Task: estimate the r2SCAN meta-GGA result for K$_{2}$Ni(PO$_{4}$)(OH) (space group P2$_{1}$/m, No. 11).
Answer: volume 13 Å³ per atom

Task: estimate the HSEsol result for NaAgTe (space group F$\bar{4}$3m, No. 216).
Answer: volume 26 Å³ per atom

Q: What does r2SCAN+U give for Li$_{2}$CoF$_{5}$ (space group C2/c, No. 15)?
A: The largest atomic moment is 3.11 μB, the magnetisation is 0.00 T and the lead of parallel spins over the best other order is -8 meV per magnetic atom.

Q: What does r2SCAN meta-GGA give for RaCoCrO4 (space group Cc)?
A: The formation energy is -2.1 eV per atom.

Task: estimate the DFT (PBE) result for Fe$_{2}$IrPt (space group P4/mmm, No. 123).
Answer: magnetic moment 0.0 μB per atom

Q: What does r2SCANh give for RuCd$_{2}$H$_{6}$ (space group Fm$\bar{3}$m, No. 225)?
A: The magnetic moment is 0.0 μB per atom.

Task: estimate the r2SCAN meta-GGA result for Lu$_{2}$NiPt (space group Amm2, No. 38).
Answer: density 12.71 g/cm³, energy above competing phases 3 meV/atom, cohesive energy 5.66 eV/atom and states at Fermi level 0.63 per eV per atom

Q: What does r2SCAN meta-GGA give for KCuS (space group Pnma)?
A: The formation energy is -0.9 eV per atom.

Task: estimate the DFT (PBE) result for I (space group P3121).
Answer: formation energy 0.0 eV per atom

Q: What does r2SCAN meta-GGA give for ordered Hf$_{0.5}$Ti$_{1.5}$As (space group Pmn2$_{1}$, No. 31) (remark: the magnetic order is undecided)?
A: The largest atomic moment is 0.32 μB, the magnetisation is 0.00 T, the size of the spin polarisation at Fermi level is 0.0 % and the lead of parallel spins over the best other order is -3 meV per magnetic atom.

Task: estimate the r2SCAN meta-GGA result for NaGe2N3 (space group Cmc21).
Answer: shear modulus 86 GPa and Young's modulus 216 GPa

Task: estimate the DFT (PBE) result for GdAgTl (space group P63/mmc).
Answer: magnetic moment 2.4 μB per atom

Q: What does DFT (PBE) give for Ni$_{3}$B$_{4}$ (space group Immm, No. 71)?
A: The bulk modulus is 247 GPa.

Q: What does r2SCAN+U give for Cs$_{2}$Ba$_{2}$V$_{3}$F$_{12}$ (space group R$\bar{3}$m, No. 166) (remark: the magnetic order is undecided)?
A: The magnetic moment is 0.2 μB per atom.

Q: What does DFT (PBEsol) give for Nb$_{2}$Co$_{8}$Ni$_{13}$B$_{6}$ (space group Fm$\bar{3}$m, No. 225)?
A: The largest atomic moment is 0.51 μB, the magnetisation is 0.21 T, the size of the spin polarisation at Fermi level is 20 % and the lead of parallel spins over the best other order is 12 meV per magnetic atom.

Q: What does r2SCAN meta-GGA give for Pa$_{2}$O$_{4}$S (space group R$\bar{3}$m, No. 166)?
A: The magnetic moment is 0.0 μB per atom.

Q: What does r2SCAN meta-GGA give for CoF$_{4}$ (cobalt tetrafluoride) (space group Cmc2$_{1}$, No. 36)?
A: The largest atomic moment is 3.13 μB, the magnetisation is 0.68 T and the lead of parallel spins over the best other order is 0.0 meV per magnetic atom.

Task: estimate the r2SCAN+rVV10 result for NaCrTiO$_{4}$ (space group P2$_{1}$/m, No. 11).
Answer: shear modulus 48 GPa and Young's modulus 122 GPa

Q: What does r2SCAN+U give for TlFeF6 (space group P-31c)?
A: The volume is 14 Å³ per atom.

Q: What does DFT (PBE) give for Rb$_{3}$Mg$_{2}$F$_{7}$ (space group I4/mmm, No. 139)?
A: The volume is 16 Å³ per atom.

Q: What does RPBE give for Mo2GaC MAX phase (space group P63/mmc) (compare: mixture)?
A: The volume in RPBE is 13.65 Å³ per atom and the formation energy in RPBE is -0.107 eV per atom.

Task: estimate the r2SCAN+U+V (U and V by linear response) result for RbMnWBr6 (space group Pmma) (element: W).
Answer: largest moment of an atom by r2SCAN+U+V 4.59 μB

Task: estimate the r2SCAN+rVV10 result for Tl$_{4}$PbTe$_{3}$ (space group I4/mcm, No. 140).
Answer: volume 32 Å³ per atom
In the lab, it shows a volume of 31.96 Å³/atom (diffraction).

Task: estimate the HSE06 hybrid DFT result for KNa2Au3Se3 (space group P21/m).
Answer: theoretical band gap 2.7 eV

Task: estimate the r2SCAN meta-GGA result for NaAgH$_{2}$ (space group C2/c, No. 15).
Answer: magnetic moment 0.0 μB per atom

Task: estimate the DFT (PBE) result for Ni$_{9}$Ga (space group P4/m, No. 83).
Answer: formation energy -0.1 eV per atom

Task: estimate the HSE06 hybrid DFT result for LuYTaVO8 (space group P2).
Answer: theoretical band gap 3.8 eV

Q: What does r2SCAN+rVV10 give for RbRuBr$_{6}$ (space group R$\bar{3}$m, No. 166)?
A: The volume is 31 Å³ per atom.

Task: estimate the r2SCAN+U result for Ba$_{2}$CrF$_{6}$ (space group Cmce, No. 64).
Answer: theoretical least direct gap 2.55 eV

Task: estimate the r2SCAN meta-GGA result for Ba$_{2}$BeAs$_{2}$ (space group Ibam, No. 72).
Answer: volume 29 Å³ per atom

Task: estimate the DFT (PBE) result for TeSeO4 (space group Ima2).
Answer: volume 17 Å³ per atom
In the lab, TeSeO4 (P1) shows a volume of 15.14 Å³/atom (diffraction).

Q: What does DFT (PBEsol) give for LaHgGa (space group P6$_{3}$/mmc, No. 194)?
A: The density is 9.29 g/cm³ and the states at Fermi level is 0.87 per eV per atom.